Simulation summary

compound; space group; system; method; remark; result; measured
In2AlGaZn2O8; R3m, #160; -; DFT-PBE; -; "orientationally averaged effective hole mass (harmonic average) 1.489 m0; isotropic shear modulus μ (Hill approximation) 60.81 GPa; E_Hill 161.8 GPa; c11 238.5 GPa; c12 123.0 GPa; c13 113.7 GPa"; -
Li4Cd2SnGeS8; Pm, #6; -; DFT-PBE; -; orientationally averaged effective hole mass (harmonic average) 0.786 m0; -
YLaGe2O7; C2, #5; -; DFT-PBEsol; doubtful; orientationally averaged effective hole mass (harmonic average) 1.904 m0; -
In2Ga2AlP5; R3m, #160; -; DFT (r2SCAN); -; orientationally averaged effective hole mass (harmonic average) 0.283 m0; -
PbCdTe2; R3m, #160; -; DFT (LDA); -; orientationally averaged effective hole mass (harmonic average) 0.390 m0; -
YScGeSiO7; P1, #1; -; DFT-PBE; doubtful; orientationally averaged effective hole mass (harmonic average) 2.494 m0; -
Li3InCo2O6; C2/m; -; DFT-PBEsol; doubtful; orientationally averaged effective hole mass (harmonic average) 4.192 m0; -
SnPtS4; C2/m, #12; nanosheet, number of layers: 4; PBE+D3(BJ); doubtful; orientationally averaged effective hole mass (harmonic average) 0.411 m0; -
SnWO5; Pmc21, #26; -; DFT-PBE; doubtful; orientationally averaged effective hole mass (harmonic average) 2.673 m0; -
AgGaBr4; C2/m, #12; nanosheet, number of layers: 2; PBE+D3; -; orientationally averaged effective hole mass (harmonic average) 0.952 m0; -
Sc2InAlN4; Pmmm, #47; -; DFT-PBEsol; -; "orientationally averaged effective hole mass (harmonic average) 0.329 m0; maximum zone-centre phonon frequency ω_max of the modelled cell 643.8 cm-1"; -
CsTlClI; P4mm, #99; -; DFT-PBEsol; doubtful; orientationally averaged effective hole mass (harmonic average) 0.420 m0; -
GeP; C2/m; sheet, 2 layers; PBE+D3(BJ); -; orientationally averaged effective hole mass (harmonic average) 0.421 m0; -
LaSi2NbO8; I-4m2; -; DFT-PBEsol; doubtful; orientationally averaged effective hole mass (harmonic average) 1.248 m0; -
InGa2P2As; Cm, #8; -; DFT-PBEsol; -; "orientationally averaged effective hole mass (harmonic average) 0.136 m0; isotropic shear modulus μ (Hill approximation) 41.81 GPa; E_Hill 105.3 GPa; isotropic Poisson ratio (VRH) 0.260; Vickers hardness HV from an empirical formula 6.313 GPa"; -
Mg3Zn2CdTe6; P31m, #157; -; DFT-PBE; -; orientationally averaged effective hole mass (harmonic average) 0.281 m0; -
GaAl2PSbAs; P1, #1; -; DFT (r2SCAN); doubtful; orientationally averaged effective hole mass (harmonic average) 0.243 m0; -
ScIn2Al2GaN6; Cm, #8; -; PW91; -; orientationally averaged effective hole mass (harmonic average) 0.976 m0; -
Sn2Ge6S3Se5; Pm; sheet, 1 layer; DFT (LDA); -; orientationally averaged effective hole mass (harmonic average) 0.224 m0; -
ordered In0.75Ga0.25P; P-43m, #215; -; GLLB-SC; -; orientationally averaged effective hole mass (harmonic average) 0.208 m0; -
Y2ScGaN4; R3m, #160; -; DFT-PBEsol; -; "orientationally averaged effective hole mass (harmonic average) 0.584 m0; isotropic shear modulus μ (Hill approximation) 80.51 GPa; E_Hill 211.1 GPa; c11 323.9 GPa; c12 138.7 GPa"; -
MgCdCr4Se8; F-43m, #216; -; PBE+U; -; "orientationally averaged effective hole mass (harmonic average) 0.504 m0; maximum spin magnetic moment on a single atom 3.231 Bohr magnetons"; -
β-lead(II) oxide; Pbcm, #57; nanosheet, 1-layer-thick film; PBE+D3(BJ); -; orientationally averaged effective hole mass (harmonic average) 1.692 m0; -
BiSbSeTe2; Pm, #6; -; PBE+D3(BJ); doubtful: the gap is so narrow that the bands may be inverted; orientationally averaged effective hole mass (harmonic average) 0.088 m0; -
Hg2In3GaSe8; C2; -; DFT (r2SCAN); -; "orientationally averaged effective hole mass (harmonic average) 0.279 m0; ΔH_mix relative to HgIn2Se4 (I-4) and HgGa2Se4 (I-4) 2.790 meV/atom"; -
Al2GaBAs4; P-42m, #111; -; mBJ; -; orientationally averaged effective hole mass (harmonic average) 0.262 m0; -
3R-molybdenum diselenide; -; -; rVV10; -; orientationally averaged effective hole mass (harmonic average) 0.950 m0; MoSe2 (phase not stated): hole mass 0.67 m_e (monolayer, spin-resolved, lighter of two spin-split valence bands)
ordered Na0.25Li0.75I; Pm-3m, #221; -; DFT-PBEsol; doubtful; orientationally averaged effective hole mass (harmonic average) 0.668 m0; -
Sc6Al3GaN10; Amm2, #38; -; DFT-PBE; -; "orientationally averaged effective hole mass (harmonic average) 0.326 m0; ΔH_mix relative to Sc3Ga2N5 (I4/mmm) and Sc3Al2N5 (I4/mmm) 0.732 meV/atom"; -
Ga3AlSbPAs2; Pm, #6; -; DFT (r2SCAN); doubtful; orientationally averaged effective hole mass (harmonic average) 0.298 m0; -
RbKCu6S4; Cm, #8; -; DFT-PBEsol; doubtful; orientationally averaged effective hole mass (harmonic average) 0.705 m0; -
cubic cadmium telluride; -; -; RPBE+D3; -; orientationally averaged effective hole mass (harmonic average) 0.170 m0; hole mass 0.72 mₑ (of the heavy hole)